Fe2CoNi5 (Pmmm), -1.2% uniaxial strain along [001] by PET-OMat-S (machine-learned potential) → mean atomic volume 11.0 A^3/atom
Ba2PtNi3 (R-3m) by HSE → mean atomic volume 18.7 A^3/atom
HfCuIn (P-62m), +1% biaxial strain in the (0001) plane by r²SCAN-L → mean atomic volume 18.3 A^3/atom
niobium diarsenide (C2/m) by SevenNet-l3i5+D3(BJ) (machine-learned potential) → mean atomic volume 17.8 A^3/atom; vs expt.: volume = 18.01 Å³/atom (295 K, diffraction)
rhombohedral graphite (C) (R-3m), +1.5% uniaxial strain along [11-20] by vdW-DF2 → mean atomic volume 9.5 A^3/atom; vs expt.: unstrained C (R-3m): volume = 8.74 Å³/atom (diffraction)
CsNa2AsSe4 (I-42m) by HSE → mean atomic volume 32.7 A^3/atom
FePbTeO6 (P-31c) by r²SCAN → mean atomic volume 13.4 A^3/atom
NbMoWSSe5 (Cm), +1.2% biaxial strain in the (001) plane by rev-vdW-DF2 → mean atomic volume 20.8 A^3/atom
CaMgNiGa2 (P4/mmm), at 3 GPa by GGA-PBEsol → mean atomic volume 18.9 A^3/atom
Ag5PO4F2 (Amm2), -1.5% uniaxial strain along [100] by HSE → mean atomic volume 14.5 A^3/atom
CdSnSb2 (Fdd2) by r²SCAN → mean atomic volume 35.0 A^3/atom
Au5Cd4 (I4/mmm) by PET-MAD-S 1.6 (machine-learned potential) → mean atomic volume 18.8 A^3/atom
LuAlH6 (R-3m), at 8 GPa by optPBE-vdW → mean atomic volume 7.5 A^3/atom
Sc3SbIn2F14 (Imm2), at 20 GPa by r²SCAN → mean atomic volume 12.7 A^3/atom
TaMn2In (P4/mmm), spins alternating (110) planes by GGA-PBEsol → mean atomic volume 14.7 A^3/atom
TaIr (Cmcm) by GGA-PBEsol → mean atomic volume 16.1 A^3/atom; vs expt.: TaIr (Pmma): volume = 15.47 Å³/atom (diffraction)
V2CrFe9 (P4/mmm) by MACE-MPA-0 (machine-learned potential) → mean atomic volume 11.1 A^3/atom
yttrium disulfide (P2_1/c) by PET-OMat-S (machine-learned potential) → mean atomic volume 20.2 A^3/atom
FeIr2Al4 (P4_2/mmc) by GGA-PBEsol → mean atomic volume 14.2 A^3/atom
Pt2NiAl3 (P4/mmm) by r²SCAN → mean atomic volume 13.5 A^3/atom
C20H20F6O4PS12 (P-1), at 0.5 GPa by HSE06+D3(BJ) → mean atomic volume 11.3 A^3/atom; vs expt.: C20H20F6O4PS12 (P-1) at ambient pressure: volume = 12.20 Å³/atom (293 K, diffraction)
BeZnSi2As4 (P1) by MACE-MPA-0 (machine-learned potential) → mean atomic volume 20.9 A^3/atom
Ni4AuAl3 (P4/mmm) by GGA-PBEsol → mean atomic volume 12.3 A^3/atom
IrCoAl2 (P4/mmm), +2% biaxial strain in the (001) plane by GGA-PBEsol → mean atomic volume 12.7 A^3/atom